{"compound": "Sn2O3", "space_group": "P21/c, no. 14", "method": "RS-DDH", "calculated band gap Eg [eV]": 2.3}
{"compound": "MgLaPt2Al2", "space_group": "P-3m1, no. 164", "method": "PBEsol", "DOS within ~0.2 eV of EF [states/eV per atom]": 0.615, "G_Hill [GPa]": 28.35, "Young's modulus E in the Hill approximation [GPa]": 77.89, "elastic constant C11 [GPa]": 185.7, "elastic constant C12 [GPa]": 96.25, "elastic constant C13 [GPa]": 70.69}
{"compound": "Ca3SeC3", "space_group": "P-6m2, no. 187", "system": "+1% biaxial strain in the (0001) plane", "method": "HSE06", "mean atomic volume [Å3/atom]": 19}
{"compound": "Pd3CuIn2", "space_group": "P4/mmm, no. 123", "method": "HSE12s", "mean atomic volume [Å3/atom]": 16}
{"compound": "NbV2Al3", "space_group": "C2/m", "method": "HSE06", "ΔHf [eV atom⁻¹]": -0.3}
{"compound": "YBiOS2", "space_group": "Ima2, no. 46", "method": "mBEEF", "ΔHf [eV atom⁻¹]": -1.7}
{"compound": "ZnInGaSnN4", "space_group": "Pm, no. 6", "method": "PBEsol", "softest optical mode frequency at q = 0 (negative if unstable) [cm-1]": 97.45}
{"compound": "Zn4GaGe", "space_group": "Pmmm, no. 47", "method": "LDA", "remark": "doubtful: it includes the strain energy of another functional's geometry", "ΔHf [eV atom⁻¹]": 0.1}
{"compound": "TiV2Cu", "space_group": "F-43m, no. 216", "method": "vdW-DF-cx", "DOS within ~0.2 eV of EF [states/eV per atom]": 1.106, "average vF [10⁵ m/s]": 2.358}
{"compound": "SrAg2GaAl", "space_group": "Imm2, no. 44", "method": "PBEsol", "bulk modulus K [GPa]": 64}
{"compound": "TiCuAl", "space_group": "Imma, no. 74", "method": "r2SCAN", "remark": "without LO-TO splitting", "highest phonon wavenumber at q = 0 (without LO–TO splitting) [cm-1]": 498}
{"compound": "L10 CoPt", "space_group": "P4/mmm, no. 123", "system": "+2% uniaxial strain along [001]", "method": "r2SCAN", "DOS within ~0.2 eV of EF [states/eV per atom]": 0.731, "average vF [10⁵ m/s]": 4.771, "spin polarisation of the electronic states near the Fermi level [%]": -58.56, "highest spin moment of any atom [μ_B]": 2.172, "E_strained − E_unstrained [meV atom⁻¹]": 3.547, "uniaxial normal stress (compression negative) [GPa]": 4.211, "observed": "CoPt (P4/mmm): ordered moment 1.7 μB (for Co, on a powder)"}
{"compound": "NaLi2BrI2", "space_group": "I4/mmm, no. 139", "method": "r2SCAN", "softest optical mode frequency at q = 0 (negative if unstable) [cm-1]": 39.11, "ε∞ (isotropic average)": 3.406, "mean long-wavelength refractive index": 1.845, "birefringence (ne − no)": -0.018}
{"compound": "In3Al2AsSb4", "space_group": "R3m, no. 160", "system": "-0.5% biaxial strain in the (0001) plane", "method": "SevenNet-l3i5 (machine-learned potential)", "softest optical mode frequency at q = 0 (negative if unstable) [cm-1]": 22.99}
{"compound": "Pd10CdIn", "space_group": "C2/m, no. 12", "method": "PBEsol", "remark": "doubtful: it relaxed to a cell whose proportions differ from the given one's by over 8%", "ΔHf [eV atom⁻¹]": -0.3}
{"compound": "La3P2Se", "space_group": "Immm, no. 71", "method": "MACE-MPA-0 (machine-learned potential)", "softest optical mode frequency at q = 0 (negative if unstable) [cm-1]": 84.60}
{"compound": "In5Al3Sb8", "space_group": "Cm, no. 8", "method": "r2SCAN", "remark": "without LO-TO splitting", "highest phonon wavenumber at q = 0 (without LO–TO splitting) [cm-1]": 309}
{"compound": "SO2", "space_group": "P212121, no. 19", "method": "HSE06+D3", "softest optical mode frequency at q = 0 (negative if unstable) [cm-1]": 45.14}
{"compound": "Cu2In2Sn", "space_group": "P-3m1, no. 164", "method": "PET-MAD-S 1.6 (machine-learned potential)", "remark": "without LO-TO splitting", "highest phonon wavenumber at q = 0 (without LO–TO splitting) [cm-1]": 144}
{"compound": "Sn5GeSi3C", "space_group": "Cm, no. 8", "method": "HSE12", "mean atomic volume [Å3/atom]": 25}
{"compound": "MgCdZnSe3", "space_group": "R3m", "method": "HSEsol", "calculated band gap Eg [eV]": 2.1}
{"compound": "SiSn", "space_group": "Imm2, no. 44", "system": "-3% uniaxial strain along [001]", "method": "GFN1-xTB (tight binding)", "E_strained − E_unstrained [meV atom⁻¹]": 3.593, "uniaxial normal stress (compression negative) [GPa]": -1.297}
{"compound": "TiPdGe", "space_group": "P-62m, no. 189", "system": "+0.5% uniaxial strain along [11-20]", "method": "PET-OMat-S (machine-learned potential)", "remark": "without LO-TO splitting", "highest phonon wavenumber at q = 0 (without LO–TO splitting) [cm-1]": 244}
{"compound": "CuIr3", "space_group": "Cmmm, no. 65", "system": "-2.4% uniaxial strain along [100]", "method": "PET-OMat-S (machine-learned potential)", "remark": "without LO-TO splitting", "highest phonon wavenumber at q = 0 (without LO–TO splitting) [cm-1]": 226}